Computed values

PET-OMat-S (machine-learned potential) predicts that Al1 Co1 Cu1 in No. 107 ([110] axis strained uniaxially by -2.4%) has a volume of 11.9 A^3/atom.
vdW-DF-cx predicts that In1 N2 Sc1 in No. 160 has a volume of 15.1 A^3/atom.
rigid-ion Morse (force field) gives rhombohedral BaTiO3 (+0.8% isotropic strain within the (0001) plane) (remark: doubtful) a volume of 13.0 A^3/atom. In the lab, unstrained BaTiO3 (R3m) shows a volume of 12.83 Å³/atom (diffraction).
r²SCAN+D3(BJ) gives Br6 Ca2 Pb1 in No. 12 (+2.4% isotropic strain within the (001) plane) a strain energy per atom of 3.405 meV/atom and a mean in-plane stress σ∥ (positive = tensile) of 0.651 GPa.
HSE03 gives N1 O3 Sr2 Ta1 in No. 63 (-2.4% isotropic strain within the (010) plane) a calculated lowest direct bandgap of 1.689 eV.
DFT-r2SCAN predicts that Al2 In1 N3 in No. 156 ([0001] axis strained uniaxially by -2%) (remark: without LO-TO splitting) has a highest Γ-point phonon frequency of 825 1/cm.
r²SCAN+D3(BJ) gives Sb1 Sc1 Se3 in No. 11 (under uniaxial strain of +2% in the [100] direction, other dimensions fixed) a ⟨dNN⟩ of 2.678 Å, a shortest center-to-vertex distance in the Sc coordination polyhedron of 2.699 Å and a maximum first-shell bond length around scandium of 2.846 Å.
DFT (LDA) gives B2 Ge1 Mo6 in No. 149 a calculated bandgap of 0.00 eV.
r²SCAN+rVV10 predicts that Fe1 O1 Sc3 in No. 221 has a magnetization M of 0.23 μB per atom.
DFT-HSE06 gives P3 Sc4 Se1 in No. 221 a density of states within about 0.2 eV of the Fermi energy of 0.167 states/eV per atom.
r²SCAN+rVV10 gives Mg3VO4 in P2/c (-2.4% biaxial strain in the (100) plane) a maximum local spin moment of 2.224 μB, a strain energy per atom of 13.37 meV/atom and a mean in-plane stress σ∥ (positive = tensile) of -9.869 GPa.
HISS+SOC predicts that Al2 Ge1 O6 Zn1 in No. 146 has a calculated bandgap of 6.99 eV.
DFT-HSE06 predicts that Cu1 Ir1 Pd1 Ti1 in No. 216 (remark: without LO-TO splitting) has a highest Γ-point phonon frequency of 237 1/cm.
PBEsol+DMFT predicts that Mg1 Sc1 Ti1 in No. 129 (fixed MgScZr cell) has a maximum PM-phase persistent d-shell moment of 0.367 μB, a highest instantaneous on-site magnetic moment of the d electrons of 1.729 μB and an effective mass enhancement of 1.186.
DFT-PBEsol gives Al3 Co4 Ge1 in No. 123 a volume of 11.4 A^3/atom.
DFT-PBEsol predicts that Co1 Mn4 Pd1 Ti6 in No. 139 has a volume of 13.1 A^3/atom.
rev-vdW-DF2 gives Ni2 Sn1 Zr2 in No. 65 (+1.5% isotropic strain within the (010) plane) a volume of 17.9 A^3/atom. When unstrained Ni2 Sn1 Zr2 (P4/mbm) is measured, the volume is 17.05 Å³/atom (diffraction).
DFT-PBEsol predicts that Mo1 P1 in No. 187 (-3% isotropic strain within the (11-20) plane) has a density of states within about 0.2 eV of the Fermi energy of 0.409 states/eV per atom, a ⟨vF⟩ of 5.991 10⁵ m/s, a strain energy per atom of 38.84 meV/atom and a mean in-plane stress σ∥ (positive = tensile) of -14.75 GPa.
r²SCAN-L gives Hf1 In1 S1 Se1 in No. 160 a density of states within about 0.2 eV of the Fermi energy of 0.438 states/eV per atom and a ⟨vF⟩ of 5.028 10⁵ m/s.
DFT-r2SCAN gives Au2 Ru1 Ti1 in No. 123 a basal-plane resistivity scaling figure of merit (ρ0λ) of 52.17 10⁻¹⁶ Ω m² and a product of resistivity and electron mean free path along the c direction of 33.24 10⁻¹⁶ Ω m².
DFT-r2SCAN predicts that Cd1 Mg2 Se4 Zn1 in No. 8 (+1% isotropic strain within the (010) plane) has a maximum first-shell bond length around selenium of 2.667 Å and a strain perpendicular to the (010) plane of -0.855 %.
SOGGA predicts that Ag1 Ir2 Zn3 in No. 65 (remark: without LO-TO splitting) has a highest Γ-point phonon frequency of 237 1/cm.
r²SCAN+D3(BJ)-ATM predicts that Ca1 S2 in No. 15 has a ΔEf of -1.65 eV atom⁻¹.
DFT-r2SCAN gives Pb4Cd2Se3STe2 in Cm a ΔEf of -0.59 eV atom⁻¹.